{"formula": "Y3GeTe2", "sg": "Immm, #71", "case": "neutral V_Y defect (site 1 of 2), relative to the pure elements, supercell of 30 atoms", "xc": "HSE06", "remark": "doubtful: it includes the strain energy of another functional's geometry", "formation energy [eV]": 2.5}
{"formula": "Mn2B", "sg": "I4/mcm, #140", "experimental value": "a = 5.148, c = 4.208 Å (CuAl2 type, X-ray diffraction)", "xc": "r2SCAN", "lattice constant a [Å]": 5.022, "lattice constant c [Å]": 4.069}
{"formula": "Ga5AlPSb5", "sg": "P1", "case": "neutral Li interstitial, 24-atom cell, from the pure elements", "xc": "LDA", "remark": "doubtful: it includes the strain energy of another functional's geometry", "formation energy [eV]": -0.5}
{"formula": "ordered Cd0.25Zn0.75S0.75Se0.25", "sg": "Pmm2, #25", "case": "neutral V_Zn defect (site 3 of 3), relative to the pure elements, supercell of 32 atoms", "xc": "PBEsol", "remark": "doubtful", "formation energy [eV]": 4.0}
{"formula": "Ti3Sb", "sg": "Pm-3m, #221", "experimental value": "Ti3Sb (Pm-3n): volume = 17.76 Å³/atom (diffraction)", "xc": "PBEsol", "volume [Å³/atom]": 17}
{"formula": "NaAg3ZrSe3S", "sg": "R3m", "xc": "r2SCAN", "electron effective mass [m_e]": 0.31}
{"formula": "Li3As", "sg": "P63/mmc, #194", "case": "neutral Ar_i defect, supercell of 24 atoms, under arsenic-rich conditions", "xc": "rev-vdW-DF2", "remark": "doubtful: it includes the strain energy of another functional's geometry", "formation energy [eV]": 2.4}
{"formula": "Ni3Rh2", "sg": "Immm, #71", "case": "(001)-oriented surface, 19.2 Å slab", "xc": "PBEsol", "surface energy [J/m2]": 2.5}